DFT (LDA) predicts that a C$_{i}^{0}$ center in Pt (space group R-3m) ((111) biaxial strain ε = +2.4%, 27-atom cell, relative to the pure elements) (remark: doubtful) has a ΔE$_f$ of 1.8 eV. DFT-PBE gives Sb substituting for S (next to 3 Ta) in MoTaS2Se2 (space group P3m1) (1 in 8) a N(E) within ~0.4 eV of E$_F$ of 0.357 states/eV per atom. DFT-PBEsol predicts that a v$_{In}^{0}$ center in ordered In$_{0.25}$Al$_{0.75}$N (space group P3m1) (32-site supercell) has an average displacement of first-nearest-neighbor atoms away from the defect site of 0.062 Å and a maximum host-atom displacement of 0.192 Å. DFT (LDA) predicts that a v$_{O}^{0}$ center (next to 3 Al and 1 Ga) in CuGaAl$_4$O$_8$ (space group F-43m) (relative to the pure elements, supercell of 28 atoms) has a ΔE$_f$ of 6.1 eV. HSE06@PBE gives the (11-20) surface of Mg2SSe (space group P3m1) (10.4 Å film) a CBM depth below vacuum of 3.0 eV. DFT-PBE predicts that a TiVSi$_4$(110) slab (space group F222) (4.1 Å thin film) has a workfunction of 4.0 eV. DFT-PBEsol predicts that a Mo$_{Cr}$ center in TiCrN$_2$ (space group P4/mmm) (25% Mo-doped) has a cell length a of 2.950 Å, a length of lattice vector c of 4.170 Å, a mean dopant–neighbour distance over the 6 closest atoms of 2.138 Å and a change in average atomic volume of 1.597 %. RPBE gives ZrTi$_2$N$_3$ (space group I4/mmm) a N(E) within ~0.2 eV of E$_F$ of 0.398 states/eV per atom. DFT-PBEsol gives an ordered Mg$_{0.5}$Cd$_{0.5}$Se(110) slab (space group I-42d) (8.5 Å thin film) a surface energy γ of 0.4 J/m^2. DFT-PBEsol predicts that an ordered Mg$_{0.5}$Zn$_{0.5}$S$_{0.5}$Se$_{0.5}$(11-20) slab (space group P3m1) (4.0 Å thin film) has a surface energy γ of 0.4 J/m^2. DFT-PBE gives a MnCuZn$_2$(110) slab (space group P4/mmm) (3.8 Å thin film) a workfunction of 4.2 eV. DFT (r2SCAN) predicts that a rock-salt LiCl(110) slab (space group Fm-3m) (8.9 Å thin film) has a CBM depth below vacuum of 1.2 eV. PET-OMAD-S (machine-learned potential) gives the (10-10) surface of HfZr2N3 (space group P-3m1) (5.5 Å film) a surface energy γ of 2.9 J/m^2. DFT-PBE predicts that a zinc-blende ZnTe(110) slab (10.9 Å thin film) has an ionization energy of 5.2 eV. Experimentally, the (110) surface of ZnTe (F-43m) has an ionisation energy of 5.76 eV ((110) face). MACE-MPA-0 (machine-learned potential) gives a C$_{Si}$ center (next to 1 Co, 6 Ni and 6 Si) in CoNi$_3$Si$_4$ (space group R3) (1-in-16 replacement) a ΔE$_{sub}$ of 3.6 eV. MACE-MPA-0 (machine-learned potential) gives Y$_2$CoAgSb$_2$ (space group R3m) a compression modulus of 77 GPa.